First-principles data

PBEsol predicts that In2 Lu1 [P6/mmm, #191] has a volume of 23.4 Å³/atom.

SevenNet-l3i5 (machine-learned potential) predicts that Ba2 Cu1 O7 Si2 [P-42_1m, #113] (P = 6 GPa) has a volume of 14.8 Å³/atom. When Ba2 Cu1 O7 Si2 (P-421m) at ambient pressure is measured, the volume is 15.19 Å³/atom (diffraction).

PBEsol gives Mg2Pb2P3As [C2] an elastic Debye temperature of 229.9 K.

PET-OMAD-S (machine-learned potential) predicts that CsCuO [I4/mmm] has a shear modulus (Hill average) of 9.19 GPa, a Young's modulus (Hill average) of 24.78 GPa, an elastic constant C11 of 44.03 GPa, an elastic constant C12 of 19.48 GPa, an elastic constant C13 of 16.79 GPa and an elastic constant C33 of 50.50 GPa.

PBEsol gives pyrite-type silicon dioxide a volume of 7.4 Å³/atom. Measurements on SiO2 (P3221) find a volume of 12.57 Å³/atom (diffraction).

r²SCAN predicts that Ba2 I1 K1 O6 [R-3, #148] (uniaxial strain ε = +0.8% along [11-20]) has a volume of 16.3 Å³/atom.

PBEsol gives Cu2CaSiS3Se [Cm] a lowest optical phonon at the zone centre (negative if imaginary) of 49.49 cm⁻¹.

PBEsol gives VIr3 [Pm-3m] (at 2 GPa) a density of states within about 0.2 eV of the Fermi level of 0.550 states/eV per atom, a mean Fermi velocity of 4.761 10⁵ m/s, a shear modulus (Hill average) of 244.2 GPa, a Young's modulus (Hill average) of 599.5 GPa, an elastic constant C11 of 613.2 GPa and an elastic constant C12 of 243.4 GPa.

HSE06 gives L12 FePd3 [Pm-3m] a density of states within about 0.2 eV of the Fermi level of 0.328 states/eV per atom, a spin polarisation near the Fermi level of -51.91 % and a largest spin moment on one atom of 3.851 μB. In experiments on FePd3 (Pm-3m), the ordered moment is 3.1 μB (ordered, for Fe).

HSE06+D3(BJ) gives C3H5AuClN [P2_1/m, #11] (P = 2 GPa) (remark: without LO-TO splitting) a highest zone-center phonon frequency of 3188 cm-1.

rev-vdW-DF2 predicts that SeO2 (selenium(IV) oxide) [P2_12_12_1, #19] (P = 1 GPa) has a mean electron effective mass of 0.80 m_e.

r²SCAN gives YSc5SiSe3S2 [Cm] a lattice constant a of 6.646 Å, a lattice constant b of 11.52 Å, a lattice constant c of 6.741 Å, a density of 4.384 g/cm³, a mean distance to the nearest neighbour of 2.655 Å and a β of the conventional cell of 109.3 °.

r²SCAN gives Ir3Al [I4/mcm] (at 15 GPa) a density of states within about 0.2 eV of the Fermi level of 0.642 states/eV per atom.

PET-MAD-S 1.6 (machine-learned potential) gives Ag1 Ba1 F6 [R-3m, #166] a volume of 14.7 Å³/atom.

rSCAN predicts that Cl1 Cs2 I3 Zn1 [Immm, #71] has a volume of 41.1 Å³/atom.

r²SCAN predicts that Pt2 Sn1 U1 [P6_3/mmc, #194] has a net magnetic moment of 0.48 μB/atom.

r²SCAN gives Ag3 B1 Ga2 O12 Zn6 [I222, #23] (biaxially strained by +1.5% in the (010) plane) an energy relative to the unstrained cell of 1.792 meV/atom and a mean in-plane stress, positive in tension of 1.617 GPa.

vdW-DF gives Au1 Cd1 K1 S2 [P2/c, #13] (uniaxial strain ∥ [100]: +1%, transverse dimensions constant) a hole mass (harmonic mean over directions) of 0.985 m_e.

HSE06+D3(BJ) predicts that Al2 As3 B4 N3 [Amm2, #38] has a calculated band gap of 0.95 eV.

LDA gives CaRh2 [Fd-3m] a volume of 16.8 Å³/atom.

rev-vdW-DF2 gives 2H-niobium disulphide (biaxially strained by +2.25% in the (0001) plane) a calculated band gap of 0.00 eV. Experimentally, unstrained NbS2 (2H, P63/mmc) has a band gap of 0 eV (a metal, no gap).

PBEsol+DMFT predicts that MoPd4 [I4/m] has a largest lasting moment of a d shell in the paramagnet of 0.366 μB, a largest instantaneous moment of a d shell of 1.900 μB and a mass enhancement of the quasiparticles of 1.223.

PBEsol gives Mo5 Ni2 Ru3 [Cm, #8] a lowest optical phonon at the zone centre (negative if imaginary) of -88.59 cm⁻¹.

r2SCAN+D3(BJ) predicts that Br2 Cl4 Hf3 [P3m1, #156] (-2.25% biaxial strain parallel to (0001), zero out-of-plane strain) has a hole mass (harmonic mean over directions) of 0.556 m_e and a mean in-plane stress, positive in tension of -4.636 GPa.